SevenNet-l3i5+D3(BJ) (machine-learned potential) predicts that ordered Hf0.5Zr0.5SnS3Se (P3m1) (2:2 superlattice) has a mean atomic volume of 22.9 Å3/atom.
GGA-PBEsol gives ordered Sn0.5Ge0.25Si0.25O2 (Pm) a mean atomic volume of 10.4 Å3/atom.
PET-OMat-S (machine-learned potential) predicts that CoPt2Ni2 (R3m) has a mean atomic volume of 13.0 Å3/atom.
EAM (force field) gives Pd2Fe2CoPtNi2 (Pmmm) (1:1 superlattice) a mean atomic volume of 12.6 Å3/atom.
GGA-PBEsol gives Fe2TeSeS2 (Pm) (2 + 2 superlattice) a mean atomic volume of 15.6 Å3/atom.
GGA-PBEsol gives ordered In0.25Ga0.5Al0.25As (Pm) a mean atomic volume of 24.1 Å3/atom.
When AgAlTe2 (I-42d) is measured, the volume is 29.31 Å³/atom (diffraction). r²SCAN gives chalcopyrite AgAlTe2 a mean atomic volume of 30.7 Å3/atom.
PET-OMAD-S (machine-learned potential) predicts that TiAl (P4/nmm) (2:2 superlattice) has a mean atomic volume of 16.2 Å3/atom.